Calculated properties

At the HSE level, HgScI₅ (I-4, tetragonal) shows a calculated E_gap of 2.06 eV.

At the HSE level, MgZnO₂ (P-6m2, hexagonal) shows a calculated E_gap of 2.98 eV. Experimentally, MgZnO2 (alloy, P63mc) has a band gap of 4.5 eV (film).

At the r²SCAN level, V₂C (Pnnm, orthorhombic) shows a calculated E_gap of 0.00 eV. As measured, VC0.5 (alloy, orthorhombic, Pbcn) has a band gap of 0 eV (a metal, no gap).

At the HSE level, LiICl₄ (P-1, triclinic) shows a calculated E_gap of 2.86 eV.

At the DD-r2SCANH with spin-orbit coupling level, SrCaAl4Se8 (P422) shows a calculated E_gap of 4.55 eV.

According to r²SCAN, LiZrPt₂ (P6₃/mmc, hexagonal) has a calculated E_gap of 0.00 eV.

At the GW (G₀W₀@r2SCAN) level, chalcopyrite MgSiAs₂ (I-42d, tetragonal) shows a calculated E_gap of 2.09 eV. In the lab, it shows an optical gap of 1.83 eV (at an unstated temperature).

According to r²SCAN, MgGeO₃ (R3c, rhombohedral) has a calculated E_gap of 3.58 eV. Experimentally, MgGeO3 (Pbca) has an optical gap of 5.68 eV (polycrystal, 295 K, diffuse reflectance).

According to DD-RSH-CAM with spin-orbit coupling, SrCdO₂ (R-3m, rhombohedral) has a calculated E_gap of 4.21 eV.

According to r2SCAN+rVV10, KBi2CuS4 (C2/m) has a calculated E_gap of 1.16 eV.

According to HSE, wurtz-kesterite Ag₂ZnSiS₄ has a calculated E_gap of 2.93 eV. As measured, it has a band gap of 3.28 eV (monoclinic, direct).

According to HSE, CsTaS₃ (P6₃mc, hexagonal) has a calculated E_gap of 1.06 eV.